DFT results

Within HSE06, In2AlPTe3 [Cm] is found to have a heat of formation of -0.44 eV/atom.
trigonal Ga3InP2As2 [No. 156] (1 GPa) was studied in HSE06, where its unit-cell parameter a equals 3.988 Å, its unit-cell parameter c equals 13.16 Å, its crystallographic density Dx equals 4.907 g/cm3, its mean NN distance equals 2.412 Å, its shortest In–X distance (X in the first shell) equals 2.491 Å and its maximum first-shell In–neighbour separation r_max equals 2.624 Å.
monoclinic Cs5HBr2F2 [No. 12] was studied in HSE06, where its calculated electronic band gap equals 4.21 eV.
Within PBEsol, hexagonal Ru3W [No. 194] (in the TaRu3 lattice) is found to have an average DOS within approximately ±0.2 eV of the Fermi level of 1.045 states/eV per atom.
Within LDA, tetragonal Hf3SiO8 [No. 121] (remark: doubtful: it includes the strain energy of another functional's geometry) is found to have a heat of formation of -3.75 eV/atom.
Within HSE06, orthorhombic Ga3InPSb2As [No. 25] (under uniaxial strain of -2% in the [001] direction) is found to have a calculated direct band gap of 0.549 eV, an elastic strain energy of 2.292 meV atom⁻¹ and a σ_uniaxial (tensile > 0) of -1.356 GPa.
Within LDA, tetragonal GaNiLa2C [No. 123] is found to have a calculated electronic band gap of 0.00 eV.
Within WC, monoclinic HgMoO4 (mercury(II) molybdate) [No. 15] (under uniaxial strain of +0.8% in the [100] direction) is found to have a V/N of 13.2 Å³/atom. Experimentally, unstrained HgMoO4 (C2/c) has a volume of 13.58 Å³/atom (diffraction).
Within r2SCAN+rVV10, hexagonal Sc2S [No. 194] is found to have a V/N of 20.9 Å³/atom.
Within GFN1-xTB (tight binding), monoclinic InGaBAlP4 [No. 6] is found to have a minimum optical phonon frequency ω_min at the Γ point (imaginary modes negative) of 25.79 cm⁻¹.
tetragonal Rh2SrB2N [No. 139] (5 GPa) was studied in HSEsol, where its average DOS within approximately ±0.2 eV of the Fermi level equals 0.134 states/eV per atom.
MoGaB4 [P6/mmm] was studied in OFR2 (remark: doubtful: it relaxed to a cell whose proportions differ from the given one's by over 8%), where its average DOS within approximately ±0.2 eV of the Fermi level equals 0.286 states/eV per atom.
Mg2MoPt3 [P4/mmm] was studied in PBEsol, where its ρλ perpendicular to the c-axis equals 9.836 10⁻¹⁶ Ω m², its (ρλ)_c equals 16.77 10⁻¹⁶ Ω m², its Poisson's ratio from the Hill-averaged bulk and shear moduli equals 0.271, its vL (polycrystal) equals 4.743 km s⁻¹, its S-wave velocity of the polycrystalline material equals 2.656 km s⁻¹ and its Debye temperature from elastic constants equals 355.2 K.
InGa2BP4 [R3m] was studied in GFN1-xTB (tight binding), where its V/N equals 20.6 Å³/atom.
trigonal Al2Nb5TiC4 [No. 156] was studied in r2SCAN+rVV10, where its V/N equals 13.3 Å³/atom.
trigonal TiSc2N3 [No. 164] (in the Sc2HfN3 lattice) was studied in PBEsol, where its (ρλ)_c equals 30.58 10⁻¹⁶ Ω m².